Simulation summary

## LaO4P in P21/c, no. 14, on the r2SCAN structure
B3LYP results
calculated band gap: 7.69 eV
experiment: band gap 8.7 eV

## SiS2-type BeBr2
HSE06+D3 results
calculated band gap: 6.55 eV

## K2Si4O9 in P63/m
r²SCAN+D4 results
calculated band gap: 5.62 eV

## AlCaN3Si in Cc, no. 9, on the r2SCAN structure
G₀W₀@HSE06 results
calculated band gap: 5.91 eV
experiment: AlCaN3Si (orthorhombic, Cmc21): band gap 4.91 eV

## Ba3Er2P4S16 in Pbcn, no. 60, on the r2SCAN structure
PBE0 results
remark: 4f levels left out
calculated band gap: 4.14 eV

## tetragonal gamma-AlLiO2
PBE0 results
calculated band gap: 7.28 eV

## ZnCo2O4 in Fd-3m, on the r2SCAN+U structure
DD-r²SCANH with spin-orbit coupling results
calculated band gap: 3.85 eV
experiment: ZnCo2O4 (Fd-3m): band gap 1.3 eV (film, x-ray photoemission and absorption with optical spectroscopy)

## Li2ZnSnSe4 in Pc
r²SCAN0 results
calculated band gap: 3.60 eV
experiment: band gap 2.0 eV (monoclinic)

## rock salt LaN
LAK results
calculated band gap: 0.49 eV

## cubic double perovskite Ba2O6TaY
r²SCAN0 results
calculated band gap: 6.15 eV
experiment: band gap 4.6 eV (powder, diffuse reflectance)

## rock-salt BaTe in Fm-3m, on the r2SCAN+rVV10 structure
G₀W₀@r²SCAN, plus r²SCAN's shift by spin-orbit coupling results
calculated band gap: 2.76 eV

## SrGa2S4 in Fddd
r2SCAN results
calculated band gap: 3.26 eV
experiment: band gap 4.4 eV (orthorhombic)

## monoclinic O2W
r2SCAN results
calculated band gap: 0.00 eV

## Ba3O15Sr2Ti5 in C2/m, no. 12
PBE0 results
calculated band gap: 4.03 eV
experiment: Ba0.6Sr0.4TiO3 (alloy, Pm-3m): optical gap 3.1 eV (ceramic, UV-vis absorption)

## Fe2SiO4 in Pnma
vdW-DF2 results
calculated band gap: 0.08 eV

## rock salt AsTm
LAK results
remark: 4f levels left out
calculated band gap: 0.00 eV